Calculated properties

Formula  Space group  System  Theory  Remark  Result  experimental value
Sc4SiGe3  P-1, no. 2  P-1 order with 50% unlike pairs  LDA  doubtful: it includes the strain energy of another functional's geometry  formation energy -0.93 eV per atom  -
zircon-type VLuO4  -  +1.5% biaxial strain in the (001) plane  HSE06  -  computed smallest direct gap 4.588 eV; energy relative to the unstrained cell 4.280 meV/atom; mean in-plane stress, positive in tension 3.571 GPa  unstrained VLuO4 (I41/amd): band gap 3.8 eV (single crystal)
Al4GeO4  Cmc2_1, no. 36  -  HSE06  -  volume 15.6 Å³ per atom  -
calcium copper cadmium phosphide Ca3Cu2Cd2P4  P-3m1, no. 164  on the lattice of Ca3Cu2Zn2P4  PBEsol  -  mean distance to the nearest neighbour 2.529 Å; mean distance from the Cd site to its 4 nearest neighbours 2.569 Å  -
intermetallic Cr3Pt7  C2/m, no. 12  -  r2SCAN  -  volume 14.8 Å³ per atom  -
barium indium oxide Ba2In2O5  Ima2, no. 46  -1% uniaxial strain along [010]  PBEsol  -  volume 16.7 Å³ per atom  unstrained Ba2In2O5 (Ima2): volume 16.97 Å³/atom (diffraction)
tungsten platinum germanide WPtGe  Pnma, no. 62  on the lattice of TiPtGe  PBEsol  -  computed band gap 0.00 eV  -
rubidium samarium oxide RbSmO2  R-3m, no. 166  -0.75% uniaxial strain along [0001]  HSE06  -  magnetic moment 1.25 μB per atom  -
intermetallic FeCo2Pt5Ni2  P2/m, no. 10  -  PBEsol  -  formation energy -0.11 eV per atom  -
B3N2Sb  Fmm2, no. 42  -  SOGGA  -  density of states within about 0.2 eV of the Fermi level 0.164 states/eV per atom  -
potassium tantalum niobium oxide K2TaNbO6  Cm, no. 8  +2% uniaxial strain along [001], other dimensions held  r2SCAN  without LO-TO splitting  highest zone-center phonon 834 cm⁻¹  -
iron indium silicide Fe6InSi  R-3m, no. 166  -  PBEsol  -  density of states within about 0.2 eV of the Fermi level 0.795 states/eV per atom; spin polarisation near the Fermi level -32.96 %; largest spin moment on one atom 2.415 μB; magnetocrystalline anisotropy (positive for an easy axis) 0.008 meV/atom; magnetocrystalline anisotropy per volume (positive for an easy axis) 0.103 MJ/m³; orbital moment of the most magnetic element 0.045 μB  -
C18H12N4  P-1, no. 2  -  SCC-DFTB+LJ (tight binding)  -  computed smallest direct gap 1.932 eV  -
intermetallic Y3Cu3AlIn2  Amm2, no. 38  Amm2 order with 33% unlike pairs  BEEF-vdW  -  density of states within about 0.4 eV of the Fermi level 0.553 states/eV per atom  -
calcium lanthanum copper silicide CaLaCu2Si4  Amm2, no. 38  -  PBEsol  without LO-TO splitting  highest zone-center phonon 408 cm⁻¹  -
molybdenum cobalt nickel silicide MoCoNi2Si5  Imm2, no. 44  -  r2SCAN  -  volume 13.3 Å³ per atom  -
iron nickel silicide Fe5Ni4Si3  Imm2, no. 44  -  r2SCAN  -  magnetic moment 1.18 μB per atom  -
dimorphite (As4S3)  -  -  r²SCAN+D3(BJ)  -  computed smallest direct gap 2.152 eV  -
C4Br4S3  P-1, no. 2  -  rVV10  -  density 3.135 g/cm³; mean distance to the nearest neighbour 1.741 Å; lattice constant a 7.676 Å; lattice constant b 8.166 Å; lattice constant c 8.836 Å; mean distance from the Br site to its first shell of neighbours 2.095 Å  -
Mg2GeO4  I4/mmm  -  PBEsol  -  volume 10.3 Å³ per atom  Mg2GeO4 (Fd-3m): volume 10.01 Å³/atom (diffraction)
Co4Fe4SiGe3  Pm, no. 6  -  r2SCAN  -  magnetic moment 1.22 μB per atom  -
Pd2PtCd2O8  C2/m  -  MACE-MPA-0 (machine-learned potential)  without LO-TO splitting  highest zone-center phonon 580 cm⁻¹  -
LaCuO3  R-3c  -1% uniaxial strain along [11-20]  PBEsol  -  reflectance at 589 nm 43.27 %; refractive index at 589 nm 1.383; extinction coefficient at 589 nm 2.018; refractive index at 193 nm 2.004; extinction coefficient at 193 nm 0.725  -
intermetallic RuCo6Ag3  P3m1, no. 156  +3.6% uniaxial strain along [1-100]  PBEsol  -  magnetic moment 0.92 μB per atom  -
Ba2CuO3  Immm  -  r2SCAN  -  reflectance at 589 nm 12.99 %; refractive index at 589 nm 2.111; extinction coefficient at 589 nm 0.162; refractive index at 193 nm 2.095; extinction coefficient at 193 nm 0.587  -
Ti2WP2  P4/mbm  -  HSE06  -  bulk modulus 202 GPa  -
intermetallic Rh3AgCu2Al2  Pmmm, no. 47  +1.6% uniaxial strain along [010], other dimensions held  HSE06  -  computed band gap 0.00 eV  -
LaSeH  P-6m2, no. 187  -  SCAN  -  formation energy -1.73 eV per atom  -
molybdenum selenide MoSe2  P-6m2, no. 187  at 4 GPa  PBEsol  -  computed smallest direct gap 1.594 eV  MoSe2 (P63/mmc) at ambient pressure: smallest direct gap 1.42 eV (bulk)
intermetallic Cr4Mg  I4/m, no. 87  on the lattice of Cr4Al  LAK  -  density of states within about 0.2 eV of the Fermi level 0.735 states/eV per atom  -
Sb3Ga3N5As  P3m1  -  HSE06+D3(BJ)  -  density of states within about 0.4 eV of the Fermi level 0.159 states/eV per atom  -
Li2CaAsP  I4mm  -  PBEsol  -  volume 17.9 Å³ per atom  -